MACE-MPA-0 (machine-learned potential) run on Mn2LaNaO6 [P4/mmm], uniaxial [110] strain of -1.6% (remark: not the ground state) finished: volume per atom = 11 Å^3/atom
PET-OMAD-S+D3(BJ) (machine-learned potential) run on zinc germanium nitride (ZnGeN2) [R-3m] finished: lowest ω_opt(Γ) (< 0 if imaginary) = 114.9 cm-1
GFN1-xTB (tight binding) run on Pd [Fm-3m] finished: elastic modulus C11 = 149.6 GPa, elastic modulus C12 = 151.3 GPa, elastic modulus C44 = 17.17 GPa; vs measured: C11 = 227 GPa (single crystal), C12 = 176.1 GPa (fcc), C44 = 71.2 GPa (fcc, 0 K)
PET-OMAD-S (machine-learned potential) run on hexagonal NiMg2, +2.4% (10-10) biaxial strain finished: volume per atom = 17 Å^3/atom; vs measured: unstrained NiMg2 (P6222): volume = 17.25 Å³/atom (diffraction)
SevenNet-0 (machine-learned potential) run on BiInCa3Ba3O2 [P-4m2] finished: volume per atom = 29 Å^3/atom
optB88-vdW run on Ti2TaHf3N6 [C2/m] finished: electronic density of states near the Fermi level (within about 0.4 eV) = 0.430 states/eV per atom
DFT-r2SCAN run on AlGa3In2N6 [P3m1] finished: VRH shear modulus G = 84.85 GPa, VRH-averaged elastic modulus E = 218.8 GPa, elastic modulus C11 = 293.1 GPa, elastic modulus C12 = 114.3 GPa, elastic modulus C13 = 98.31 GPa
DFT (LDA) run on GeSi3C3Sn [P3m1], P = 3 GPa finished: electronic density of states near the Fermi level (within about 0.2 eV) = 0.170 states/eV per atom